When rhombohedral Cu2Ti3TeP6O24 (space group R3) ((0001) biaxial strain, ε = -3%) is calculated with DFT (r2SCAN), the strain normal to the (0001) plane is 3.008 %.
When orthorhombic LiBiZr2Se6 (space group Pmm2) (2 GPa) is calculated with DFT (PBEsol), the volume is 27 Å³/atom.
We ran PET-OMat-S+D3(BJ) (machine-learned potential) on rhombohedral CdCl2 (space group R-3m) (+1% strain applied along the [11-20] axis) and found that its volume is 25 Å³/atom. In experiments on unstrained CdCl2 (R-3m), the volume is 24.94 Å³/atom (diffraction).
We ran DFT (LDA) on YFe2B2 (space group I4/mmm) (-3% biaxial strain in the (100) plane) and found that its density of states within about 0.2 eV of the Fermi level is 0.737 states/eV per atom, its spin polarisation near the Fermi level is -43.59 % and its largest spin moment on one atom is 0.749 μB.